Na10Sn12Sr [I-43m], Pb-for-Sn substitution, 1-in-24 replacement | r²SCAN | lattice constant a: 11.27 Å | mean distance from the doped site to its 9 nearest neighbours: 3.315 Å | change in volume per atom: 0.257 %
ScZr4N4 [I4/m], (001) surface, 6.8 Å film | PET-MAD-S 1.6 (machine-learned potential) | surface energy: 1.76 J/m²
Hf3Si2 [P4/mbm], Sb-for-Si substitution, 1-in-12 replacement | LDA | density of states within about 0.4 eV of the Fermi level: 0.660 states/eV per atom
(11-20) Cd3S3TeZn surface [P3m1], 4.1 Å thick film | HISS (remark: doubtful: it includes the strain energy of another functional's geometry) | surface energy: 0.21 J/m²
As4Ba3Ir3NiRu2Sb2 [P1] | PET-OMat-S (machine-learned potential) | bulk modulus: 68 GPa
AsGa4InSb4 [Cm] | GGA-PBEsol | lowest optical phonon at the zone centre (negative if imaginary): 37.71 cm⁻¹
S3Sc4Se [Pm-3m], neutral vacancy on the S sublattice, 32 atoms per supercell | r²SCAN | mean outward shift of the defect site's first shell of neighbours: 0.080 Å | largest shift of a host atom: 0.087 Å
Nb4SiC2 [Cmcm], Sb substituting for Si, 1 in 6 | BEEF-vdW | density of states within about 0.4 eV of the Fermi level: 0.447 states/eV per atom
(100) F4KMoNaO2 surface [P4/nmm], 9.0 Å thick film | HSE | ionization energy: 8.02 eV
ZnWO4 [P21/c] | r2SCAN+rVV10 | volume: 11.0 Å³ per atom; vs measured: ZnWO4 (P2/c): volume = 11.07 Å³/atom (293 K, diffraction)
TiSe2 (titanium(IV) selenide) [R-3m], isolated sheet, 1L | r2SCAN+D3(BJ) (remark: doubtful) | work function: 5.41 eV
Au3CuIn [P21/c] | r²SCAN | shortest distance between two atoms: 2.637 Å
Ru8Si [C2/m] | r²SCAN | lattice constant a: 8.872 Å | lattice constant b: 8.027 Å | lattice constant c: 3.780 Å | density: 11.41 g/cm³ | mean distance to the nearest neighbour: 2.618 Å | mean distance from Si to its 12 nearest neighbours: 2.708 Å
C4MoSiTi2 [P3m1], Pb-for-Si substitution (site 1 of 2), 1-in-6 replacement | LDA | density of states within about 0.4 eV of the Fermi level: 0.388 states/eV per atom
MoN4Ta3 [P2/m], As-for-N substitution (next to 1 Mo and 5 Ta), 1-in-16 replacement | r²SCAN | lattice constant a: 5.122 Å | lattice constant b: 2.960 Å | lattice constant c: 5.848 Å | mean distance from the doped site to its 6 nearest neighbours: 2.432 Å | change in volume per atom: 5.026 %
(11-20) CoCuP2Sr2 surface [P-6m2], 7.8 Å thick film | r²SCAN | largest spin moment on one atom: 1.851 μB
(110) IrNb8 surface [I4/mmm], 20.5 Å thick film | HSE | density of states within about 0.2 eV of the Fermi level: 0.707 states/eV per atom
(100) AuInTe2 surface [P2_1], 20.5 Å thick film | optB88-vdW | ionization energy: 5.25 eV
(11-20) HfLa2MgO6 surface [R-3], 5.7 Å thick film | GGA-PBEsol (remark: doubtful: the reference from which the result counts may be unsound) | surface energy: 1.06 J/m²
NaLiMn2Cl6 [R3] | SCAN | magnetic moment: 1.00 μB per atom
ScNi2Zn10 [P-1], neutral Sc-on-Ni antisite (site 2 of 2), 26-atom cell, from the pure elements | optB88-vdW (remark: doubtful: it includes the strain energy of another functional's geometry) | formation energy: 1.02 eV
GeSnTe3 [Ima2] | GGA-PBEsol (remark: without LO-TO splitting) | highest zone-center phonon: 162 cm⁻¹
CdGaSbTe [R3m], Sn-for-Ga substitution, 1-in-7 replacement | r²SCAN | calculated gap between filled and empty levels: 0.000 eV
MgHfCu4 [F-43m], Pt substituting for Cu, 1 in 16 | HSE | density of states within about 0.4 eV of the Fermi level: 0.352 states/eV per atom
Ba3SbO6 [R-3], neutral O vacancy, 30-atom cell, from the pure elements | HSE (remark: doubtful: it includes the strain energy of another functional's geometry) | formation energy: -2.50 eV
RuCuAl4 [P4/nbm], (100) surface, 11.9 Å film | rev-vdW-DF2 (remark: doubtful: it includes the strain energy of another functional's geometry) | surface energy: 1.72 J/m²
BaPdSb2Zn [P4/nmm] | OFR2 (remark: doubtful: it includes the strain energy of another functional's geometry) | formation energy: -0.73 eV per atom
MgNY3 [Pm-3m] | r2SCAN-L | density of states within about 0.4 eV of the Fermi level: 0.847 states/eV per atom
Rb2PBr5 [I4mm], (100) surface, 15.4 Å film | HSE | ionization energy: 6.31 eV
Hf2Se6Sn [P-31m], isolated sheet, 3-layer-thick film | TASK | ionization energy: 6.23 eV
(11-20) AuBa2P surface [R3m], 4.6 Å thick film | HSE | calculated band gap: 1.70 eV
kesterite CZGS [I-4], Pd-for-Cu substitution (site 1 of 2), 1-in-8 replacement | HSE (remark: doubtful) | calculated widest gap near the Fermi level: 1.048 eV | net spin moment of the cell: 1 μB | largest spin moment on one atom: 0.483 μB; vs measured: undoped Cu2ZnGeS4 (I-4): band gap = 2.11 eV (10 K, optical transmission)